Simulation summary

Task: estimate the GW (G0W0@HSE06) result for Co4AsP3SeS3 [R3, No. 146].
Answer: computed energy gap 2.4 eV

Task: estimate the HSE12s result for BaLu2O4 [Cmcm, No. 63].
Answer: computed energy gap 4.7 eV

Task: estimate the hybrid DFT (HSE06) result for Cu2CdPbSTe3 [Cm, No. 8] (same cell size and shape as Cu2CdGeSTe3) (remark: doubtful).
Answer: computed energy gap 0.4 eV

Task: estimate the DFT (LDA) result for Ba3SiSe5 [I4/mcm].
Answer: computed energy gap 1.5 eV
In the lab, Ba3SiSe5 (orthorhombic, Pnma) shows a band gap of 2.58 eV.

Task: estimate the HSEsol result for Au3Al2GaSe6 [C2/m, No. 12].
Answer: computed energy gap 1.4 eV

Q: What does hybrid DFT (HSE06) give for Ga4Al3N4As3 [R3m]?
A: The computed energy gap is 0.0 eV.

Task: estimate the AM05 result for pseudowollastonite-type strontium metasilicate (biaxially strained by +1.2% in the (001) plane).
Answer: computed energy gap 4.8 eV

Task: estimate the hybrid DFT (HSE06) result for Ti2NbSi2 [P4/mbm, No. 127] (ε_[110] = -1.5%, uniaxial).
Answer: computed energy gap 0.0 eV

Task: estimate the hybrid DFT (HSE06) result for Cu3AgBr4 [P-43m, No. 215].
Answer: computed energy gap 2.1 eV

Task: estimate the hybrid DFT (HSE06) result for SiGe [P-4m2, No. 115] (uniaxial ε_[100] = +3%, ε⊥ = 0).
Answer: computed energy gap 0.8 eV
Experimentally, Si0.5Ge0.5 (alloy, amorphous) has an optical gap of 1.43 eV (film, hydrogenated a-Si,Ge:H, about 50 at.% Ge, magnetron sputtered, Tauc plot).

Task: estimate the hybrid DFT (HSE06) result for Sr4ZnCdBi4 [Cm, No. 8].
Answer: computed energy gap 0.4 eV

Q: What does r²SCAN+SOC give for magnesium orthogermanate [Imma, No. 74]?
A: The computed energy gap is 3.8 eV.
Measurements on Mg2GeO4 (spinel, Fd-3m) find an optical gap of 5.1 eV (film, spectroscopic ellipsometry).

Q: What does DFT (PBEsol) give for Be2SSe [P-4m2, No. 115] (at 4 gigapascals)?
A: The computed energy gap is 2.2 eV.

Task: estimate the hybrid DFT (HSE06) result for arsenopyrite-type RuAsS.
Answer: computed energy gap 1.7 eV
In the lab, it shows an optical gap of 1.2 eV (arsenopyrite type, 298 K, approximate, diffuse reflectance).

Q: What does RS-DDH give for half-Heusler TaIrGe?
A: The computed energy gap is 1.3 eV.
Measurements on it find a band gap of 1.64 eV (cubic half-Heusler (LiAlSi-type), ceramic, 300 K, UV-vis diffuse reflectance).

Q: What does GW (G0W0@HSE06) give for CdGaSbTe [R3m, No. 160] (same cell size and shape as HgGaSbTe)?
A: The computed energy gap is 0.9 eV.

Task: estimate the rVV10 result for CaPb2Br6 [C2/m, No. 12].
Answer: computed energy gap 3.0 eV

Q: What does B1WC give for Th3N4 [R-3m]?
A: The computed energy gap is 2.4 eV.
Experimentally, it has a band gap of 1.7 eV.

Q: What does optB88-vdW give for 3R-tantalum disulfide (biaxially strained by +1% in the (0001) plane)?
A: The computed energy gap is 0.0 eV.

Task: estimate the hybrid DFT (HSE06) result for BaSrCa2O2Te2 [P3m1, No. 156].
Answer: computed energy gap 2.7 eV

Q: What does hybrid DFT (HSE06) give for HfPtGe2 [P4/nmm] (on the lattice of HfCoGe2)?
A: The computed energy gap is 0.0 eV.

Task: estimate the hybrid DFT (HSE06) result for BaLa2ZnSe5 [I4/mcm, No. 140].
Answer: computed energy gap 1.7 eV

Q: What does vdW-DF2 give for TiW6 [R-3m, No. 166]?
A: The computed energy gap is 0.0 eV.

Q: What does MS0 give for Ga4SnSb2Te [I-42m] (remark: doubtful: the gap is so narrow that the bands may be crossed or inverted)?
A: The computed energy gap is 0.1 eV.

Task: estimate the revPBE0 result for Ag2CuAsS4 [I-4, No. 82].
Answer: computed energy gap 2.3 eV

Task: estimate the rSCAN result for SrSnV2O8 [P-3m1].
Answer: computed energy gap 3.6 eV

Task: estimate the hybrid DFT (HSE06) result for NaAlHfO4 [I-4, No. 82] (same cell size and shape as NaAlVO4).
Answer: computed energy gap 6.1 eV

Task: estimate the DFT (PBEsol) result for Mo2Pd5Ir [Amm2, No. 38].
Answer: computed energy gap 0.0 eV

Task: estimate the DFT (PBEsol) result for Co3Ni2 [C2/m].
Answer: computed energy gap 0.0 eV

Q: What does hybrid DFT (HSE06) give for Mo3Pd [Pm-3n] (on the lattice of Nb3Pd)?
A: The computed energy gap is 0.0 eV.

Q: What does hybrid DFT (HSE06) give for Li3AgCl4 [R3m] (+1% biaxial strain in the (0001) plane)?
A: The computed energy gap is 4.2 eV.

Q: What does DFT (r2SCAN) give for Ta3W2Rh [P4/mmm]?
A: The computed energy gap is 0.0 eV.